Compound & Space group & Case & measured & Theory & Computed largest spacing between adjacent energy levels near the Fermi level [eV] & Computed gap between the highest occupied and lowest unoccupied levels [eV] \\
\hline
anatase-type ZrO$_2$ & - & La on the Zr site, substitution level 1/18 & undoped ZrO2 (phase not stated): band gap 5.83 eV & GGA-PBEsol & 3.644 & 0.000 \\
KO$_3$Cl phase II & - & Rb on the K site, substitution level 1/7 & undoped KO3Cl (P21/m): band gap 8.0 eV (reflection and photoemission yield spectra) & HSE06@PBE & 6.686 & 6.686 \\
HgCdSeTe & R3m & neutral Te vacancy, 28-atom cell & - & r2SCAN0 & 2.543 & 2.543 \\
Mg2GaAl3O8 & R-3m & neutral Al-on-Mg antisite, 28-atom cell & - & r²SCAN & 4.679 & 0.000 \\